First-principles data

orthorhombic YPdZn2Al in Imm2, orthorhombic by r²SCAN => bulk modulus 96 GPa
AuCu in I41/amd by LDA => density of states within about 0.2 eV of the Fermi level 0.290 states/eV per atom, mean Fermi velocity 10.44 10⁵ m/s
L21 ScCu2In, -2% biaxial strain in the (001) plane by r²SCAN => lowest optical phonon at the zone centre (negative if imaginary) 118.4 cm⁻¹
monoclinic AcLaTl2Se2S2 in P2/m, monoclinic, +1.5% shear strain between [010] and [100] by r2SCAN+SOC => calculated band gap 2.1 eV
orthorhombic Rb2ZnO2 in Ibam, orthorhombic by r²SCAN => static dielectric constant 11
tetragonal ScNbGa in P4/nmm, tetragonal by LDA => calculated band gap 0.0 eV
MgO in Fm-3m by LDA => calculated smallest direct gap 5.037 eV [measured: band gap = 7.8 eV]
monoclinic Cd2As3P in C2, monoclinic by r²SCAN => volume 25 Å³ per atom
monoclinic BaAu2SnS2Se2 in C2, monoclinic, on the lattice of BaAg2SnS2Se2 by r²SCAN (remark: without LO-TO splitting) => highest zone-center phonon frequency 332 cm⁻¹
tetragonal YZnAsO in P4/nmm, tetragonal, on the lattice of YZnPO by mBJ => calculated smallest direct gap 1.874 eV [measured: unstrained YZnAsO (P4/nmm): band gap = 1.9 eV (optical)]
monoclinic In4As3P in Cm, monoclinic by r²SCAN => density 5.342 g/cm³, mean distance to the nearest neighbour 2.604 Å, lattice constant a 15.88 Å, lattice constant b 4.275 Å, lattice constant c 7.403 Å, β of the conventional cell 117.8 °
rhombohedral Nb2TaMo4 in R3m, rhombohedral by GGA-PBEsol => elastic constant C33 335.0 GPa, elastic constant C44 116.2 GPa, Poisson's ratio (Hill average) 0.327, longitudinal speed of sound in a polycrystal 5.788 km/s, transverse speed of sound in a polycrystal 2.936 km/s, elastic Debye temperature 387.5 K
tetragonal Ti2Ge in I4/mcm, tetragonal by GGA-PBEsol => volume 16 Å³ per atom
orthorhombic Ta6AgAu3 in Amm2, orthorhombic by optB88-vdW => calculated band gap 0.0 eV
tetragonal CeFeGe3 in I4mm, tetragonal, +1% uniaxial strain along [001] by rSCAN => volume 18 Å³ per atom
hexagonal Y2Ag2Te in P-6m2, hexagonal, on the lattice of Y2Cu2Te by MN15-L => density of states within about 0.2 eV of the Fermi level 0.531 states/eV per atom